With rigid-ion Morse (force field), we obtain for rhombohedral BaSc2SnO6 [R32, rhombohedral] an atomic volume of 13.2 A^3/atom. Calculations on HfSiO4 [I41/amd] (+3% shear strain between [110] and [001]) with PET-OMAD-S (machine-learned potential) yield a strain energy per atom of 3.240 meV per atom and a shearing stress of 3.234 GPa. With LDA, we obtain for tetragonal ZrNbO4 [P4/mmm, tetragonal] (+0.8% strain applied along the [001] axis) a DOS within ~0.2 eV of EF of 0.749 states/eV per atom, a strain energy per atom of 0.918 meV per atom and a tension-positive uniaxial stress of 3.568 GPa. With PET-OMat-S (machine-learned potential), we obtain for InGaN2 [Pmn21] (-2% biaxial strain in the (001) plane) an atomic volume of 13.4 A^3/atom. With HSE06@PBE, we obtain for YTaO4 [P-4m2] a calculated smallest direct gap of 4.689 eV. In experiments on YTaO4 (C2/c), the optical gap is 5.0 eV (single crystal, absorption edge from Tauc plots of polarized transmittance). With CHGNet 0.3.0 (machine-learned potential), we obtain for orthorhombic FeSn2 [Fmmm, orthorhombic] (+1% strain applied along the [001] axis) a strain energy per atom of 0.383 meV per atom and a tension-positive uniaxial stress of 0.608 GPa. With PBE, we obtain for tetragonal Pb3HfTi2O9 [P4mm, tetragonal] a bulk modulus B0 of 60 GPa. Calculations on tetragonal Sr2TiFeO6 [P4/mmm, tetragonal] with r2SCAN yield a DOS within ~0.2 eV of EF of 0.090 states/eV per atom, a spin polarization near the Fermi level of 24.83 % and a largest local magnetic moment (spin contribution) of 2.995 μB.